Computed values

YLuSi2O7 in C2 by GGA-PBEsol → static k value 9.1
GaSe in P-6m2 by PBE+D3(BJ) → ΔEf -0.56 eV/atom [measured: formation enthalpy = -0.824 eV/atom (298 K)]
Ga4TeSe3 in P3m1 by PBE+D3(BJ) → unit-cell parameter a 3.856 Å, lattice constant c 16.12 Å, crystallographic density Dx 5.147 g cm⁻³, mean nearest-neighbor separation 2.492 Å
B2 MgAg by PBE+D3 → density of states N(E) averaged over approximately EF ± 0.2 eV 0.280 states/eV per atom, average Fermi velocity 13.55 10⁵ m/s
tetragonal BiOBr in P4/nmm by HSE03 → calculated smallest direct gap 3.070 eV [measured: smallest direct gap = 3.0 eV (293 K, optical absorption)]
δ-WN, biaxial ε∥ = +3%, (0001) plane by GGA-PBEsol → average Fermi velocity 6.981 10⁵ m/s, E_strained − E_unstrained 35.01 meV per atom, mean in-plane normal stress in the tension-positive convention 18.43 GPa
CdZn5S3Se3 in Cm, -1.5% biaxial strain in the (100) plane by Stillinger-Weber (force field) → E_strained − E_unstrained 4.812 meV per atom, mean in-plane normal stress in the tension-positive convention -2.330 GPa
CuIn2AsS2 in I-4m2 by PBE+D3(BJ) → calculated band-gap energy 0.00 eV
V2CO2, freestanding sheet by WC → density of states N(E) averaged over approximately EF ± 0.2 eV 0.324 states/eV per atom
α-VSO5 in P4/n, no spin by B3LYP → calculated band-gap energy 0.00 eV
BaPbZr2O6 in Cmmm by r²SCAN (remark: doubtful: it includes the strain energy of another functional's geometry) → relative total energy (Amm2 phase taken as zero) 16.34 meV per atom
HfMoCN in R3m, lattice fixed to that of TiMoCN by r²SCAN → density of states N(E) averaged over approximately EF ± 0.2 eV 0.313 states/eV per atom, average Fermi velocity 6.285 10⁵ m/s